trigonal Au₃Cr₂F₁₂ [P-31m] was studied in r²SCAN+U, where its volume equals 22 A^3/atom.
tetragonal CsNiF₄ [I4₁/a] was studied in r²SCAN+U, where its volume equals 20 A^3/atom.
1T-PdS2 [P-3m1] was studied in r²SCAN+rVV10, where its volume equals 18 A^3/atom. As measured, PdS2 (Pbca) has a volume of 18.99 Å³/atom (diffraction).
hexagonal Th₂RuTe [P6₃/mmc] was studied in DFT (PBE), where its volume equals 29 A^3/atom.
cubic V₃Re [Fm-3m] was studied in DFT (r2SCAN), where its volume equals 13 A^3/atom.
Within DFT (r2SCAN), rhombohedral CeMgPN [R-3m] is found to have a volume of 18 A^3/atom.
triclinic Li₃V₂O₅ [P1] was studied in r²SCAN+U, where its volume equals 9 A^3/atom.
Within DFT (PBE), Na2MnSiO4 [Pc] is found to have a volume of 13 A^3/atom.
Within DFT (PBE), Co2CrGa [Fm-3m] is found to have a volume of 12 A^3/atom. Measurements on Co2CrGa (Fm-3m) find a volume of 12.23 Å³/atom (diffraction).
Within DFT (PBE), ReCoP [Pnma] is found to have a volume of 12 A^3/atom.
triclinic Ba₃Fe₂O₆ [P-1] was studied in r²SCAN+U, where its volume equals 19 A^3/atom.
Sr2NiTeO6 [Fm-3m] was studied in r²SCAN+U, where its volume equals 12 A^3/atom. In experiments on Sr2NiTeO6 (C2/m), the volume is 12.33 Å³/atom (diffraction).
Within hybrid DFT (HSE06), rhombohedral CaHfN₂ [R-3m] is found to have a volume of 13 A^3/atom.
orthorhombic NaAuO₂ [Cmcm] was studied in r²SCAN+rVV10, where its volume equals 14 A^3/atom.
Within DFT (r2SCAN), NpNi2Si2 [I4/mmm] is found to have a volume of 15 A^3/atom.
Within r²SCAN+U, orthorhombic KMgFeF₆ [Ima2] is found to have a volume of 15 A^3/atom.